Simulation summary

LDA run on W2GeSi3 [Immm] finished: density of states within about 0.4 eV of the Fermi level = 0.164 states/eV per atom
HISS run on Ti2TaSi6 [C222], neutral silicon vacancy defect (v_Si) (10-fold site), supercell of 36 atoms finished: density of states within about 0.4 eV of the Fermi level = 0.277 states/eV per atom
HSE06+D3 run on InTe [R-3m], sheet, 3 layers finished: calculated band gap = 1.3 eV; vs expt.: InTe (P63/mmc): band gap = 1.8 eV (film, 2 layers, scanning tunnelling spectroscopy)
r²SCAN+SOC run on Ti3Mo2C5 [C2/m] finished: formation energy = -0.7 eV per atom
MACE-MPA-0 (machine-learned potential) run on Sc5Ti3N8 [R-3m], neutral titanium-on-scandium antisite defect (Ti_Sc) (site 3 of 3), vs. pure elements, 32 atoms/cell finished: formation energy = 0.6 eV
SevenNet-0+D3(BJ) (machine-learned potential) run on Bi3InSb2Te9 [Cm] finished: lowest optical phonon at the zone centre (negative if imaginary) = 29.44 cm⁻¹
PBEsol run on GaAl3N4 [P21] finished: calculated widest gap near the Fermi level = 3.510 eV, calculated gap between filled and empty levels = 3.510 eV; vs expt.: Al0.75Ga0.25N (alloy, wurtzite, P63mc): band gap = 5.25 eV (film, 300 K, deep-UV photoluminescence)
r²SCAN run on NiCu3 [I4/mmm], neutral nickel vacancy defect (v_Ni), supercell of 32 atoms, under copper-rich conditions finished: formation energy = 1.1 eV
rMS-RPBEl run on Sr2Nb2O7 [C2/m], (110) surface, 5.6 Å film (remark: doubtful: it includes the strain energy of another functional's geometry) finished: surface energy = 0.4 J/m²
PBEsol run on Zr3NbC2N2 [R-3m], neutral Zr vacancy (next to 3 C and 3 N), 32-atom cell, from the pure elements finished: formation energy = 5.3 eV
MACE-MPA-0 (machine-learned potential) run on CrV2S4 [P-1], I substituting for S (5-fold site), 1 in 16 finished: substitution energy = 1.9 eV
r²SCAN run on Na2TcI6 [R-3], bromine substitutional on iodine (Br_I), sublattice concentration 1/24 finished: density of states within about 0.4 eV of the Fermi level = 0.827 states/eV per atom
HISS run on CuO [P4_2/mmc], gallium substitutional on copper (Ga_Cu), sublattice concentration 1/16 (remark: doubtful: the cells may differ in a second way, such as a distortion that only some of them made, so their differences needn't come from the stated change) finished: density of states within about 0.4 eV of the Fermi level = 0.227 states/eV per atom
PBEsol run on Ba2C2Cl [C2/c] finished: formation energy = -0.8 eV per atom
PET-MAD-S 1.6 (machine-learned potential) run on Ba2Au6SiGe [P4mm] finished: transverse speed of sound in a polycrystal = 1.491 km/s, elastic Debye temperature = 174.6 K
PBEsol run on NiPt3Ge2 [Pmc2_1] finished: density of states within about 0.4 eV of the Fermi level = 0.401 states/eV per atom, shear modulus (Hill average) = 39.39 GPa, Young's modulus (Hill average) = 110.5 GPa, highest zone-centre vibration of the computed cell = 285.2 cm⁻¹, Poisson's ratio (Hill average) = 0.403, longitudinal speed of sound in a polycrystal = 4.024 km/s
r²SCAN+SOC run on Y4BiTe3 [I4/mmm] finished: density of states within about 0.2 eV of the Fermi level = 0.501 states/eV per atom
r²SCAN run on Ca5Si2Bi [Fmmm], neutral silicon vacancy defect (v_Si), supercell of 32 atoms finished: density of states within about 0.4 eV of the Fermi level = 0.386 states/eV per atom
HSE06 run on TiGaF5 [C2/c], scandium substitutional on titanium (Sc_Ti), sublattice concentration 1/4 (remark: doubtful: differences from other cells or methods may come from unequal k-meshes, smearings or other settings) finished: largest spin moment on one atom = 0.486 μB
TASK run on At2Br [C2], two-dimensional crystal, 1-layer-thick film finished: electron affinity = 4.6 eV
PBEsol run on Ca2AlF8 [C2/m] finished: elastic Debye temperature = 422.8 K
r²SCAN run on Rb2SeF4Br2 [I4/mmm], cesium substitutional on rubidium (Cs_Rb), sublattice concentration 1/8 finished: substitution energy = 0.0 eV
HSE06 run on Cs2Y2S3Te (11-20) surface [P3m1], 4.1 Å slab finished: surface energy = 0.3 J/m²
HSE06 run on SnSi5C6 [Pmm2], bismuth substitutional on tin (Bi_Sn), sublattice concentration 1/6 (remark: doubtful: it includes the strain energy of another functional's geometry) finished: substitution energy = 3.2 eV
r²SCAN+rVV10 run on D022 NbAl3, arsenic substitutional on niobium (As_Nb), 20% As doping finished: density of states within about 0.4 eV of the Fermi level = 0.224 states/eV per atom
r²SCAN-L run on W3Mo8 [C2/m], rhenium substitutional on molybdenum (Re_Mo) (site 4 of 4), sublattice concentration 1/24 finished: density of states within about 0.4 eV of the Fermi level = 0.613 states/eV per atom
HSE03 run on ZrTa4 [I4/m], niobium substitutional on tantalum (Nb_Ta), sublattice concentration 1/20 finished: density of states within about 0.4 eV of the Fermi level = 1.164 states/eV per atom
HSE06 run on NbMoCr4 [F-43m], neutral molybdenum-on-chromium antisite defect (Mo_Cr), supercell of 24 atoms finished: density of states within about 0.4 eV of the Fermi level = 0.833 states/eV per atom
r²SCAN+rVV10 run on CaRuSn [P4/nmm], (100) surface, 13.5 Å film finished: work function = 3.7 eV
HSE06 run on Ge2As2Te5 [P-3m1], gold substitutional on germanium (Au_Ge), sublattice concentration 1/8 finished: calculated widest gap near the Fermi level = 0.378 eV, calculated gap between filled and empty levels = 0.000 eV
optB88-vdW run on CaMg2AsSb [P3m1], neutral magnesium vacancy defect (v_Mg) (4-fold site), vs. pure elements, 45 atoms/cell (remark: doubtful: it includes the strain energy of another functional's geometry) finished: formation energy = 2.3 eV
r²SCAN run on RhGa3 [P4_2/mnm] finished: formation energy = -0.4 eV per atom; vs expt.: formation enthalpy = -179 kJ/mol, or -0.465 eV per atom (by direct synthesis calorimetry)